HSE06@PBE predicts that GeSi5C5Sn [P3] has a calculated lowest direct band-gap energy E_dir of 2.620 eV.
WC predicts that rhombohedral Sb [R-3m] (+0.5% uniaxial strain along [11-20]) (remark: doubtful) has a DOS near E_F (about ±0.2 eV) of 0.084 states/eV per atom.
DFT (LDA) predicts that SnMgO2 [P2_1/m] has an E_form of -2.08 eV atom⁻¹.
GFN1-xTB (tight binding) gives beta-Si3N4 (-1.5% biaxial strain in the (0001) plane) a strain energy of 6.604 meV atom⁻¹ and an average of the two in-plane principal stresses (tension taken as positive) of -6.306 GPa.
PBE+D4 predicts that 4H-SiC (at 6 GPa) has an atomic volume of 10.0 Å³/atom. In the lab, SiC (R3m) at ambient pressure shows a volume of 10.35 Å³/atom (diffraction).
DFT-PBEsol gives ordered Sn0.125Si0.375Ge0.5 [P-43m] (-1% biaxial strain in the (001) plane) a theoretical density of 4.537 g/cm3, an average nearest-neighbor distance of 2.431 angstrom, a minimum first-shell distance around Ge of 2.411 angstrom, a maximum distance from Ge to its first-shell neighbors of 2.563 angstrom and a strain perpendicular to the (001) plane of 0.811 %.
WC predicts that B2NAs [R3m] has an atomic volume of 9.7 Å³/atom.
MACE-MPA-0 (machine-learned potential) gives SnAs2S2Te2 [I-4m2] an atomic volume of 25.7 Å³/atom.
revPBE predicts that SnC7 [P-43m] (on the lattice of GeC7) (remark: doubtful) has a conduction-band effective mass of 0.47 mₑ.
DFT-PBE predicts that a sheet of ordered W0.25Mo0.75S2 (+1.5% uniaxial strain along a shortest lattice vector) has an electron affinity (EA) of 4.31 eV.
optB88-vdW gives Sr2ZnN2 [I4/mmm] (+2% biaxial strain in the (001) plane) a lowest Γ-point phonon frequency excluding acoustic modes (imaginary reported as negative) of 109.2 1/cm.
DFT-PBE predicts that InVTe2Se2 [P-6m2] has a calculated VBM–CBM gap of 0.00 eV.
DFT-PBEsol gives ordered MgSe0.8Te0.2 [I-4m2] an E_form of -1.13 eV atom⁻¹.
SevenNet-l3i5 (machine-learned potential) gives TlAlH4 [C2/c] an E_form of 0.12 eV atom⁻¹.
DFT-PBEsol predicts that TiNbO4 [Pmn2_1] has a DOS near E_F (about ±0.4 eV) of 0.423 states/eV per atom.
DFT-PBEsol gives wurtzite InAs [P63mc] a B_0 of 55 GPa. As measured, InAs (F-43m) has a bulk modulus of 58 GPa.
DFT-PBE predicts that LiInO2 [P63/mmc] (at 4 GPa) has a ΔH relative to P-6m2 of 57.75 meV atom⁻¹.
DFT (r2SCAN) gives ordered Si0.5Sn0.5 [C222] an E_form of 0.43 eV atom⁻¹.
DFT-PBEsol gives ordered Hf0.5Ti0.5O2 [P2_1/c] (+2% uniaxial strain along [100], other dimensions held) a lowest Γ-point phonon frequency excluding acoustic modes (imaginary reported as negative) of -176.1 1/cm.
LAK predicts that TaNb2P3 [I4/mmm] (at 8 GPa) has a DOS near E_F (about ±0.2 eV) of 0.661 states/eV per atom.
HSE06@PBE gives Bi3SbSTe5 [P1] (+0.75% shear strain between [010] and [100]) a calculated VBM–CBM gap of 0.61 eV.
PET-OMat-S (machine-learned potential) gives CoPt3Ge2Si2 [Pm] (remark: without LO-TO splitting) a highest-frequency Γ mode without LO–TO splitting of 413 1/cm.
PET-MAD-S 1.6 (machine-learned potential) gives Sn2GeSe3 [P-3m1] (+3% shear strain between [11-20] and [0001]) a strain energy of 3.239 meV atom⁻¹ and a shear stress τ of 1.328 GPa.
DFT (LDA) predicts that rock-salt ZnO [Fm-3m] has a calculated VBM–CBM gap of 1.13 eV. Measurements on ZnO (hexagonal) find a band gap of 3.3 eV (4 K, direct).
DFT-PBEsol predicts that Nb4C3N [Pm-3m] has an E_form of -0.78 eV atom⁻¹.
PET-MAD-S 1.6 (machine-learned potential) predicts that GeScSbS4 [I-4m2] has an E_form of -0.85 eV atom⁻¹.
AM05 gives 4H-Cu [P63/mmc] a DOS near E_F (about ±0.2 eV) of 0.313 states/eV per atom and an avg. Fermi velocity v_F of 9.646 10⁵ m/s.
DFT-PBEsol gives PtPd2NiSi4 [Pm] a minimum first-shell distance around Pd of 2.404 angstrom and a maximum distance from Pd to its first-shell neighbors of 2.844 angstrom.
DFT-PBE gives MgTe [Fm-3m] a calculated VBM–CBM gap of 0.42 eV. As measured, MgTe (phase not stated) has a band gap of 3.49 eV.
DFT-PBE predicts that BaSrHf2O6 [Pmm2] has an E_form of -3.43 eV atom⁻¹.
DFT-PBE predicts that Cr3PtSeTe3 [P3m1] has a DOS near E_F (about ±0.2 eV) of 0.575 states/eV per atom, a DOS spin polarization near E_F of 45.12 % and a max. atomic spin moment m_s of 3.055 μB.
HSE06@PBE gives ordered Ge0.5Si0.5O2 [P2_1] (+1.6% biaxial strain in the (001) plane) a calculated lowest direct band-gap energy E_dir of 6.074 eV.